Calculated properties

- FeEu$_{2}$H$_{6}$ [Fm$\bar{3}$m], (001) plane strained biaxially by +0.5%: N12 net magnetization 1.56 Bohr magnetons per atom
- Mn$_{5}$Ge [P$\bar{3}$m1]: DFT-PBEsol net magnetization 0.50 Bohr magnetons per atom
- FeAs2O [Pmc21], -1.2% uniaxial strain along [100]: r2SCAN+D3(BJ) net magnetization 0.00 Bohr magnetons per atom
- Cu3Au-type Ni$_{3}$Pt: r2SCAN+SOC net magnetization 0.69 Bohr magnetons per atom; vs measured: saturation moment per atom = 0.38 μB (Cu3Au type (L1_2), ordered, annealed, ordered; extrapolated to 0 K)
- W$_{3}$Ru$_{2}$C$_{2}$N$_{3}$ [P$\bar{6}$m2]: hybrid DFT (HSE06) net magnetization 0.29 Bohr magnetons per atom
- Mn$_{3}$Hg$_{2}$S$_{2}$Te$_{3}$ [R3m]: hybrid DFT (HSE06) (remark: not the ground state) net magnetization 1.50 Bohr magnetons per atom
- D019 SnFe$_{3}$ [P6$_{3}$/mmc], (0001) plane strained biaxially by +2.4%: hybrid DFT (HSE06) net magnetization 2.21 Bohr magnetons per atom; vs measured: SnFe3 (P63/mmc): net moment = 1.7 μB/atom (at 2 K, by SQUID magnetometry, on a single crystal)
- CrCoNi2 [P4/mmm], on the lattice of CrCoPt2: hybrid DFT (HSE06) net magnetization 1.87 Bohr magnetons per atom
- CrTiSi$_{3}$C$_{5}$ [P3m1]: DFT-PBEsol net magnetization 0.20 Bohr magnetons per atom
- Co$_{3}$AlGe$_{2}$ [P6/mmm]: DFT (r2SCAN) net magnetization 0.11 Bohr magnetons per atom
- Mn$_{7}$S$_{3}$Te$_{4}$ [Imm2], with the lattice vectors of Zn$_{7}$S$_{3}$Te$_{4}$: r2SCAN+rVV10 net magnetization 2.48 Bohr magnetons per atom
- PtIr$_{2}$Cr$_{3}$Zr$_{6}$ [Cmmm]: BLYP net magnetization 0.19 Bohr magnetons per atom
- GaAu$_{2}$Mn [Fm$\bar{3}$m], +1.2% [110] uniaxial strain: DFT (LDA) net magnetization 0.97 Bohr magnetons per atom
- SnCoCl$_{5}$F [P1], at a pressure of 1 GPa: r2SCAN+rVV10 net magnetization 0.38 Bohr magnetons per atom
- Pt$_{7}$Mn [Fm$\bar{3}$m]: AM05+SOC (remark: not the ground state) net magnetization 0.62 Bohr magnetons per atom
- Cu$_{3}$CrTe$_{4}$ [P$\bar{4}$3m]: HISS net magnetization 0.15 Bohr magnetons per atom
- Pt$_{3}$Rh$_{2}$Nd [Cmmm]: DFT (r2SCAN) net magnetization 0.50 Bohr magnetons per atom
- AuNiMg$_{2}$ [Fm$\bar{3}$m], with the lattice vectors of Mg$_{2}$NiCu: hybrid DFT (HSE06) net magnetization 0.00 Bohr magnetons per atom
- SrMgMnPt2 [I-4m2]: r2SCAN+rVV10 (remark: not the ground state) net magnetization 0.90 Bohr magnetons per atom
- iron tetrafluoride (FeF$_{4}$) [Cmmm], -0.75% [100] uniaxial strain: r2SCAN+rVV10 (remark: not the ground state) net magnetization 0.00 Bohr magnetons per atom
- Rb2MoI4Br2 [I4/mmm]: DFT (r2SCAN) net magnetization 0.22 Bohr magnetons per atom
- Mn$_{2}$La$_{2}$O$_{3}$S$_{2}$ [I4/mmm], with the lattice vectors of La$_{2}$Fe$_{2}$O$_{3}$S$_{2}$: hybrid DFT (HSE06) net magnetization 1.11 Bohr magnetons per atom
- Al$_{2}$PdIr$_{2}$FeTi$_{2}$ [P$\bar{4}$m2], (001) plane strained biaxially by +1%: DFT-PBEsol net magnetization 0.07 Bohr magnetons per atom
- CoBa$_{3}$O$_{6}$ [C2/m], with the lattice vectors of Ba$_{3}$IrO$_{6}$: hybrid DFT (HSE06) net magnetization 0.30 Bohr magnetons per atom